First-principles data

At the self-consistent phonons (a learned potential corrected by PBEsol, on DFT's structure as the potential relaxed it when warm) level, ScZrN₂ in No. 123 (temperature: 300) shows a lowest static phonon frequency in the superlattice at 300 K (SCPH, PBEsol-corrected potential) of 122 cm⁻¹, a static-limit frequency of the softest cell-doubling zone-boundary mode at 300 K from SCPH with a PBEsol-corrected interatomic potential of 146 cm⁻¹, a lowest static ω_opt(Γ) (SCPH, 300 K, PBEsol-corrected potential) of 244 cm⁻¹, an anharmonicity measure σ at 300 K (SCPH, PBEsol-corrected potential) of 0.15, a volume per atom at 300 K (SCPH, PBEsol-corrected ML potential) of 11.55 Å³/atom and a SCPH phonon free energy at 300 K using a machine-learned potential corrected to PBEsol of 47.8 meV per atom. According to self-consistent phonons (a learned potential corrected by PBEsol, on DFT's structure as the potential relaxed it when warm), α-BaZn₂P₂ (temperature: 300) has a lowest static phonon frequency in the superlattice at 300 K (SCPH, PBEsol-corrected potential) of 38 cm⁻¹, a static-limit frequency of the softest cell-doubling zone-boundary mode at 300 K from SCPH with a PBEsol-corrected interatomic potential of 38 cm⁻¹, a lowest static ω_opt(Γ) (SCPH, 300 K, PBEsol-corrected potential) of 57 cm⁻¹, an anharmonicity score σ^A with nuclear quantum effects at T = 300 K from SCPH using an ML potential corrected to PBEsol of 0.26, a volume per atom at 300 K (SCPH, PBEsol-corrected ML potential) of 20.71 Å³/atom and a SCPH phonon free energy at 300 K using a machine-learned potential corrected to PBEsol of -20.6 meV per atom. Experiment gives BaZn2P2 (I4/mmm) a volume of 21.37 Å³/atom (diffraction). According to self-consistent phonons (a learned potential corrected by PBEsol, on DFT's structure as the potential relaxed it when warm), Pd₂AgH₂ in No. 139 (temperature: 300) has a lowest static phonon frequency in the superlattice at 300 K (SCPH, PBEsol-corrected potential) of 24 cm⁻¹, a static-limit frequency of the softest cell-doubling zone-boundary mode at 300 K from SCPH with a PBEsol-corrected interatomic potential of 47 cm⁻¹, a lowest static ω_opt(Γ) (SCPH, 300 K, PBEsol-corrected potential) of 87 cm⁻¹, an anharmonicity score σ^A with nuclear quantum effects at T = 300 K from SCPH using an ML potential corrected to PBEsol of 0.59, a volume per atom at 300 K (SCPH, PBEsol-corrected ML potential) of 10.33 Å³/atom and a SCPH phonon free energy at 300 K using a machine-learned potential corrected to PBEsol of 15.0 meV per atom.